{"compound": "Sr6Cd2As2S5", "space_group": "R-3m", "method": "DFT-r2SCAN", "volume per atom [Å³/atom]": 27.1}
{"compound": "Ti₂NbAu₂B₄", "space_group": "R3̄m", "system": "non-spin-polarized", "method": "DFT-r2SCAN", "density [g/cc]": 9.77, "cohesion energy [eV per atom]": 5.99, "total DOS at the Fermi energy [per eV per atom]": 0.386}
{"compound": "BiVO₄", "space_group": "P4̄", "method": "DFT-r2SCAN", "volume per atom [Å³/atom]": 13.0, "observed": "BiVO4 (Pbcn): volume 13.51 Å³/atom (diffraction)"}
{"compound": "ScFeB2", "space_group": "Pnma", "system": "(201) surface", "method": "DFT-r2SCAN", "surface energy per unit area [J/m^2]": 2.63}
{"compound": "(101̄1) Zr₂AlN surface", "space_group": "P6₃/mmc", "method": "r2SCAN+rVV10", "surface energy per unit area [J/m^2]": 1.96}
{"compound": "(011̄5) TaCo surface", "space_group": "R3̄m", "method": "DFT-r2SCAN", "surface energy per unit area [J/m^2]": 3.00}
{"compound": "CsK2", "space_group": "Fd-3m", "method": "DFT-PBEsol", "magnetic moment [Bohr magnetons per atom]": 0.00}
{"compound": "Ni₃GeV₄O₁₆", "space_group": "P1̄", "method": "r2SCAN+U", "remark": "the magnetic order is undecided", "magnetic moment [Bohr magnetons per atom]": 0.17}
{"compound": "(102) ScTaGe₄ surface", "space_group": "Amm2", "method": "DFT-r2SCAN", "molecular H₂ adsorption energy (DFT, r2SCAN) [eV]": -0.12}
{"compound": "MgHfZr₄N₆", "space_group": "C2/m", "method": "RPBE", "ΔE_H (RPBE) [eV]": -0.23}
{"compound": "SrCoSi", "space_group": "P4/nmm", "method": "DFT-r2SCAN", "elastic shear modulus [GPa]": 31, "modulus of elasticity in tension [GPa]": 74}
{"compound": "MgB₂C₂", "space_group": "Pnnm", "method": "DFT-r2SCAN", "elastic shear modulus [GPa]": 127, "modulus of elasticity in tension [GPa]": 296}
{"compound": "(001) Ti₂V₃CrB₂C₄ surface", "space_group": "Amm2", "system": "slab: large", "method": "DFT-r2SCAN", "adsorption energy E_ads of F at the r2SCAN level [eV]": -0.31}
{"compound": "(0001) W₂Mo₂C₃ surface", "space_group": "P6₃/mmc", "method": "DFT-r2SCAN", "electron work function [eV]": 4.62}
{"compound": "(011̄) Tl₈Al₄Si₂Te₃Se₁₁ surface", "space_group": "P1", "method": "r2SCAN+rVV10", "semilocal IP [eV]": 4.47, "CBM depth below vacuum (semi-local functional) [eV]": 2.88}
{"compound": "ZnGe₂F₆", "space_group": "Pmn2₁", "method": "r2SCAN+rVV10", "density [g/cc]": 4.23, "formation energy ΔE_cp relative to the most competing phases [meV/atom]": 53, "cohesion energy [eV per atom]": 4.02}
{"compound": "Sb₃O₄F₇", "space_group": "P2₁/m", "method": "DFT-HSE06", "calculated minimum direct band gap [eV]": 3.74, "calculated band-gap energy (incl. SOC) [eV]": 3.40}
{"compound": "Ta₃S₂", "space_group": "I4/mmm", "method": "r2SCAN+D4", "E_f [eV per atom]": -0.75}
{"compound": "Zr₄Au₂C₃", "space_group": "R3̄m", "method": "DFT-r2SCAN", "volume per atom [Å³/atom]": 15.6}
{"compound": "VWMn₂Fe₂AlSi", "space_group": "P4̄m2", "system": "neutral missing Fe atom (Va_Fe)", "method": "DFT-r2SCAN", "change in net spin moment caused by a single vacancy [μ_B]": 0.00}
{"compound": "Sc₄Ti₃O₁₂", "space_group": "P1̄", "method": "DFT-HSE06", "E_f [eV per atom]": -3.47}
{"compound": "(100) SnTe₃ surface", "space_group": "P2₁", "method": "DFT-r2SCAN", "surface energy per unit area [J/m^2]": 0.15}
{"compound": "Sc2Ga4O9", "space_group": "C2/m", "method": "DFT-HSE06", "minimum direct CB1–CB2 splitting near the CBM (HSE06, up to 5 eV) [eV]": 0.74}
{"compound": "Be₃WN₄", "space_group": "Pmn2₁", "method": "DD-r2SCANH with spin-orbit coupling", "calculated electronic band gap [eV]": 4.52}